Calculations on silver carbonate in C2/m, no. 12 (at 2.5 GPa) with r²SCAN yield an atomic volume of 12.2 Å³/atom. Measurements on Ag2CO3 (P21/m) at ambient pressure find a volume of 12.57 Å³/atom (diffraction). Calculations on MgAg₂Au in Fm3̄m, no. 225 with r²SCAN yield an atomic volume of 17.5 Å³/atom. With PBEsol, we obtain for α-Ti in P63/mmc (+2.4% biaxial strain in the (0001) plane) an atomic volume of 17.1 Å³/atom. When unstrained Ti (P63/mmc) is measured, the volume is 17.66 Å³/atom (diffraction). With PBE, we obtain for Pt₅Ni₃Ge₂Si₆ in Pm, no. 6 (uniaxially strained by +2.4% along [100]) an atomic volume of 14.7 Å³/atom. Calculations on 1T-TiSe2 in P-3m1 (at 3 GPa) with optB88-vdW yield an atomic volume of 21.2 Å³/atom. When TiSe2 (P-3m1) at ambient pressure is measured, the volume is 21.80 Å³/atom (diffraction). With PET-OMat-S (machine-learned potential), we obtain for B2 IrAl in Pm-3m an atomic volume of 13.7 Å³/atom. Calculations on SnGe in F-43m with PW91 yield an atomic volume of 30.5 Å³/atom. Calculations on BaCo₂AsPO₈ in R3, no. 146 with revPBE yield an atomic volume of 13.3 Å³/atom.